Simulation summary

Task: estimate the HISS result for B$_2$Co$_3$Zn$_2$ (Cmmm, orthorhombic) (FM ordering) (remark: doubtful: the cell isn't fully relaxed).
Answer: volume 10.2 Å³ per atom

Task: estimate the HSE06 result for InV$_3$ (P4/mmm, tetragonal).
Answer: volume 15.0 Å³ per atom

Task: estimate the r2SCAN+D3(BJ) result for titanium diselenide (TiSe$_2$) (R$\bar{3}$m, rhombohedral) (under 2 GPa).
Answer: change in volume -5.313 %

Task: estimate the optPBE-vdW result for Ir$_2$U (Fd$\bar{3}$m, cubic).
Answer: density of states within about 0.2 eV of the Fermi level 1.742 states/eV per atom, spin polarisation near the Fermi level 39.85 % and largest spin moment on one atom 1.565 μB

Q: What does HSE06+BSE give for CaMgO$_6$Ti$_2$ (Pmn2$_1$, orthorhombic)?
A: The binding energy of the lowest direct exciton is 0.419 eV, the energy of the lowest bright exciton is 3.665 eV and the refractive index at 589 nm with excitons is 2.464.

Q: What does MACE-MPA-0 (machine-learned potential) give for Au$_2$CdGa$_2$La (P$\bar{3}$m1, trigonal) (+3% axial strain in the [0001] direction)?
A: The energy relative to the unstrained cell is 3.673 meV/atom and the uniaxial stress, positive in tension is 1.717 GPa.

Task: estimate the r2SCAN+rVV10 result for TiSn2S4Se2 (C2/m) (remark: doubtful: the gap is so narrow that the bands may be inverted).
Answer: hole mass (harmonic mean over directions) 0.404 m_e

Q: What does MACE-MPA-0 (machine-learned potential) give for Co$_2$InMg (P4/mmm, tetragonal)?
A: The shear modulus (Hill average) is 50.07 GPa, the Young's modulus (Hill average) is 129.4 GPa, the elastic constant C11 is 194.1 GPa, the elastic constant C12 is 35.06 GPa, the elastic constant C13 is 90.57 GPa and the elastic constant C33 is 118.3 GPa.

Q: What does PBEsol give for CdCoF$_5$ (Immm, orthorhombic) (shear strain of +3.6% between the [010] and [001] directions) (remark: doubtful: two programs disagree under PBEsol)?
A: The net magnetic moment is 0.57 μB per atom.

Q: What does r2SCAN give for As$_2$FeY$_6$ (P$\bar{6}$2m, hexagonal) (remark: doubtful)?
A: The formation energy is -0.73 eV per atom.

Q: What does r2SCAN give for CoPd$_2$PtSi$_5$ (P3m1, trigonal) (-1.5% axial strain in the [0001] direction)?
A: The volume is 15.2 Å³ per atom.

Task: estimate the HSE06 result for Bi$_2$FInO$_4$ (C2/m, monoclinic) (biaxially strained by +1.6% in the (001) plane, cell otherwise fixed).
Answer: calculated smallest direct gap 3.382 eV and median energy of the optical transitions 7.451 eV

Task: estimate the r2SCAN result for CrPd$_6$Rh (P4/mmm, tetragonal) (ε$_{biax}$ = -3% in the (110) plane) (remark: doubtful).
Answer: net magnetic moment 0.00 μB per atom

Q: What does HSE06 give for MoS$_7$Sn$_3$Te (P3m1, trigonal) (remark: doubtful: it includes the strain energy of another functional's geometry)?
A: The formation energy is -0.28 eV per atom.

Task: estimate the r2SCAN result for dhcp cobalt (FM ordering).
Answer: net magnetic moment 1.75 μB per atom
In experiments on Co (phase not stated), the saturation moment per atom is 1.71 μB (bulk crystalline).

Task: estimate the PBEsol result for NaBaAs (P-62m).
Answer: mean electron effective mass 0.17 electron masses

Task: estimate the PBEsol result for AlPd$_2$Pt (P4/mmm, tetragonal).
Answer: lowest optical phonon at the zone centre (negative if imaginary) 113.5 cm⁻¹

Q: What does HISS give for AlCoMg$_2$ (P6$_3$/mmc, hexagonal)?
A: The lowest optical phonon at the zone centre (negative if imaginary) is 114.0 cm⁻¹.

Q: What does HSE06 give for Ba$_2$CdF$_6$ (I4/mmm, tetragonal)?
A: The density is 5.405 g/cm³, the mean distance to the nearest neighbour is 2.373 Å, the lattice constant a is 4.411 Å and the mean distance from the Cd site to its 6 nearest neighbours is 2.195 Å.

Task: estimate the PBEsol result for roquesite (copper indium sulfide).
Answer: volume 20.8 Å³ per atom
Measurements on it find a volume of 21.20 Å³/atom (diffraction).

Q: What does OFR2 give for cubic Al$_3$Pu?
A: The net magnetic moment is 0.00 μB per atom.

Task: estimate the GLLB-SC result for AlMg$_2$NaS$_3$Se (Cm, monoclinic) (ε$_{biax}$ = -2% in the (010) plane) (remark: doubtful).
Answer: hole mass (harmonic mean over directions) 1.929 m_e

Q: What does HSE06 give for F$_2$InTl (Amm2, orthorhombic)?
A: The calculated band gap is 2.27 eV.

Task: estimate the OFR2 result for AsFeMn$_2$ (F$\bar{4}$3m, cubic) (+1% axial strain in the [111] direction) (remark: doubtful).
Answer: density of states within about 0.2 eV of the Fermi level 0.649 states/eV per atom, mean Fermi velocity 1.910 10⁵ m/s, spin polarisation near the Fermi level 98.75 % and largest spin moment on one atom 2.700 μB